- orthorhombic GaAl₂P₂As (Imm2, orthorhombic): PBE volume per atom 21.9 Å³ per atom
- monoclinic Mg₃SnZn₂O₆ (Cm, monoclinic): MACE-MPA-0 (machine-learned potential) volume per atom 13.4 Å³ per atom
- CdZn3S2Te2 (Cmm2): Stillinger-Weber (force field) volume per atom 25.3 Å³ per atom
- beta-PbO2 (P42/mnm): MACE-MPA-0 (machine-learned potential) volume per atom 14.9 Å³ per atom [experiment: volume = 13.87 Å³/atom (diffraction)]
- K2NaCl3 (I4/mmm), -3% biaxial strain in the (001) plane: PET-MAD-S 1.6 (machine-learned potential) volume per atom 26.8 Å³ per atom
- PbSi5Ge6 (P3m1), +2% uniaxial strain along [0001]: PBE volume per atom 23.9 Å³ per atom
- MnMoSi2 (P21): MACE-MPA-0 (machine-learned potential) volume per atom 13.6 Å³ per atom
- tetragonal Hf₂ZrTiO₈ (I-42m, tetragonal): PBEsol volume per atom 10.7 Å³ per atom